DFT results

MACE-MPA-0 (machine-learned potential) gives SbAl3N4 (space group P-43m) a formation energy of -0.67 eV/atom.
HSE06@PBE predicts that AlIn$_2$As$_3$ (space group Cc) (-2% equibiaxial strain in (010)) has a computed bandgap energy of 1.09 eV.
SevenNet-0+D3(BJ) (machine-learned potential) gives ScInO3 (space group C2/m) a Hill shear modulus of 35.18 GPa, a modulus of elasticity (Hill average) of 97.23 GPa, a Hill-averaged Poisson ratio of 0.382, an isotropic aggregate V$_P$ of 5.837 km s⁻¹, an aggregate shear-wave velocity V$_S$ of 2.554 km s⁻¹ and a Debye temperature derived from elastic moduli of 367.1 K.
PBEsol predicts that ZnCdSeTe (space group P3m1) (under uniaxial strain of +2.4% in the [11-20] direction) has a lowest zone-center optical phonon frequency (negative if imaginary) of 33.02 cm^-1.
As measured, TiC (Fm-3m) has a bulk modulus of 242 GPa (rock-salt). PBE predicts that cubic titanium(IV) carbide has a B$_0$ of 250 GPa.
PET-OMat-S (machine-learned potential) gives Zr2Nb3C2N3 (space group R3m) (+2% biaxial strain in the (11-20) plane, other dimensions held) a strain-induced change in total energy of 16.53 meV/atom and an average in-plane stress (σ$_{xx}$ + σ$_{yy}$)/2 (tensile > 0) of 10.79 GPa.
Measurements on unstrained SrTiO3 (I4/mcm) find a band gap of 3.2 eV (single crystal, 4.2 K, spectroscopic ellipsometry). r²SCAN predicts that tetragonal strontium titanium trioxide (space group I4/mcm) ([110], [001] shear strain component = +4.5%) has a computed bandgap energy of 2.41 eV.
SevenNet-0 (machine-learned potential) gives Zr2GeO6 (space group P-3m1) a B$_0$ of 203 GPa.